crystal; symmetry; case; method; remark; result; experiment
Ca3SeTe2; P-3m1, #164; -; GGA-PBEsol; -; volume 29.1 Å³ per atom; -
CaYPt2; Fm-3m; -; SevenNet-l3i5 (machine-learned potential); -; volume 21.3 Å³ per atom; -
Ta4RhAu3; I4/mmm; -; AM05; -; density of states within about 0.2 eV of the Fermi level 0.610 states/eV per atom; -
BaAg2SiSTe3; Cm; -; MACE-MPA-0 (machine-learned potential); -; "shear modulus (Hill average) 9.37 GPa; Young's modulus (Hill average) 25.44 GPa; Poisson's ratio (Hill average) 0.357; longitudinal speed of sound in a polycrystal 2.812 km/s; transverse speed of sound in a polycrystal 1.325 km/s; elastic Debye temperature 141.4 K"; -
Fe2Ni3; I4/mmm; -; r²SCAN; without LO-TO splitting; top optical phonon 297 cm⁻¹; -
cubic TiAl3; -; -; GGA-PBEsol; -; "longitudinal speed of sound in a polycrystal 7.813 km/s; transverse speed of sound in a polycrystal 4.644 km/s; elastic Debye temperature 615.4 K"; TiAl3 (I4/mmm): Debye temperature = 681 K (single crystal, 295 K, from elastic constants, ultrasonic velocities)
B2 RuAl; Pm-3m; -0.5% biaxial strain in the (110) plane; PET-MAD-S 1.6 (machine-learned potential); -; volume 13.2 Å³ per atom; unstrained RuAl (Pm-3m): volume = 13.39 Å³/atom (diffraction)
ZrTe2Se; P21/m, #11; -; rVV10; -; volume 28.1 Å³ per atom; -
Hf3N2O3; Cmcm, #63; using the Ti3N2O3 cell parameters; r²SCAN; -; calculated band gap 3.72 eV; -
Cs2Pd2PtSe4; Fmmm; +1.5% biaxial strain in the (010) plane; MACE-MPA-0 (machine-learned potential); -; volume 31.0 Å³ per atom; -
Sc4BiSb3; Cmmm, #65; -; MACE-MPA-0 (machine-learned potential); without LO-TO splitting; top optical phonon 224 cm⁻¹; -
La2CdO2; I4/mmm; -; r²SCAN; -; "density of states within about 0.2 eV of the Fermi level 0.569 states/eV per atom; shear modulus (Hill average) 23.96 GPa; Young's modulus (Hill average) 62.99 GPa; elastic constant C11 111.3 GPa; elastic constant C12 43.80 GPa; elastic constant C13 37.82 GPa"; -